Calculated properties

crystal & symmetry & system & method & remark & result & experimental value \\
\hline
full-Heusler AlFe2Ta & Fm-3m & at 4 GPa & DFT-r2SCAN & - & lattice constant a 5.835 Å; density 10.69 g/cm³; mean distance to the nearest neighbour 2.527 Å; shortest distance from Fe to its first shell of neighbours 2.527 Å; longest distance from Fe to its first shell of neighbours 2.527 Å; change in volume -1.599 % & - \\
ferrous selenide & P63/mmc & - & optB86b-vdW & doubtful & volume 15.4 Å³/atom & volume 17.02 Å³/atom (diffraction) \\
AsGa4N3 & P3m1 & -1.5% uniaxial strain along [1-100] & PET-MAD-S 1.6 (machine-learned potential) & without LO-TO splitting & top optical phonon 661 cm-1 & - \\
AuZr3 & P4/mmm & on the lattice of Nb3Au & DFT-PBEsol & - & resistivity times mean free path, ρλ (in the basal plane) 6.276 10⁻¹⁶ Ω m²; resistivity times mean free path, ρλ (along c) 10.00 10⁻¹⁶ Ω m² & - \\
Ta2MoCB2 & Pm & - & MACE-MPA-0 (machine-learned potential) & - & lowest optical phonon at the zone centre (negative if imaginary) 85.58 cm⁻¹ & - \\
Ir2Mg3RhSn3 & P-62m & - & PET-OMAD-S (machine-learned potential) & without LO-TO splitting & top optical phonon 279 cm-1 & - \\
CaGa2Bi2O7 & R32 & - & DFT-PBEsol & - & lowest optical phonon at the zone centre (negative if imaginary) -78.79 cm⁻¹; mean electronic relative permittivity 4.105; long-wavelength refractive index (mean over directions) 2.026; birefringence (extraordinary less ordinary index) -0.182 & - \\
Li2Se2Sr & P-3m1 & - & DFT-HSE06 & - & calculated band gap 3.81 eV & - \\